Simulation summary

Within BEEF-vdW, Pt8Ag (I4/mmm) is found to have a formation energy of 0.02 eV/atom.
tetragonal B4P2AsSb (#115) (-3% [001] uniaxial strain) was studied in GFN1-xTB (tight binding), where its strain energy per atom equals 8.343 meV atom⁻¹ and its σ_uniaxial (tensile > 0) equals -6.584 GPa.
Within DFT (PBEsol), tetragonal SnTlRh2Ca (#107) (at 5 GPa) is found to have a mean atomic volume of 20.5 Å^3/atom.
orthorhombic TiTe (#62) was studied in HISS, where its mean atomic volume equals 21.2 Å^3/atom. In the lab, TiTe (P63/mmc) shows a volume of 20.34 Å³/atom (diffraction).
ZnTe (+0.5% [111] uniaxial strain) was studied in DFT (r2SCAN), where its calculated Eg^dir equals 1.761 eV. In experiments on unstrained ZnTe (cubic, F-43m), the band gap is 2.28 eV (300 K, direct).
tetragonal AlNiCo2 (#123) (-1% [110] uniaxial strain) was studied in r2SCAN+rVV10, where its D(E) averaged from about 0.2 eV below to about 0.2 eV above EF equals 0.646 states/eV per atom, its average Fermi velocity equals 2.592 10⁵ m/s, its near-EF spin polarization equals -63.42 % and its highest spin magnetic moment among all atomic sites equals 1.659 μ_B.
tetragonal ordered Mg0.25Hg0.25Zn0.5Te (#121) was studied in hybrid DFT (HSE06), where its θD from elastic constants equals 189.4 K.
trigonal RhLiRbCsBr6 (#156) (under biaxial strain of -1.5% in the (11-20) plane) was studied in DFT (PBEsol), where its strain energy per atom equals 1.148 meV atom⁻¹ and its average in-plane stress (tensile positive) equals -0.423 GPa.